Calculated properties

When CuAl2O4 (Fd-3m) is calculated with DFT (r2SCAN) (remark: has imaginary modes; may be too low, without LO-TO splitting), the phonon cut-off frequency ν$_{max}$ is 772 cm⁻¹.

We ran DFT (r2SCAN) on IrGe (Pnma) and found that its phonon cut-off frequency ν$_{max}$ is 263 cm⁻¹, its phonon band centre is 155 cm⁻¹, its Debye temperature from the mean phonon frequency is 298 K, its maximum phonon gap is 0 cm⁻¹, its zero-point vibrational energy is 28.9 meV atom⁻¹ and its c$_V$(298 K) is 0.178 J/g·K. As measured, it has a Debye temperature of 158 K (orthorhombic MnP-type, ceramic, calorimetric, low-temperature specific heat fit below 6 K).

When MnFeGaO$_4$ (Imma) is calculated with r2SCAN+U, the phonon cut-off frequency ν$_{max}$ is 666 cm⁻¹, the phonon band centre is 351 cm⁻¹, the Debye temperature from the mean phonon frequency is 673 K, the maximum phonon gap is 27 cm⁻¹, the zero-point vibrational energy is 65.3 meV atom⁻¹ and the c$_V$(298 K) is 0.554 J/g·K.

We ran DFT (r2SCAN) on GaTi$_4$N$_3$ (P6$_3$/mmc) (remark: may be too low, without LO-TO splitting) and found that its phonon cut-off frequency ν$_{max}$ is 626 cm⁻¹.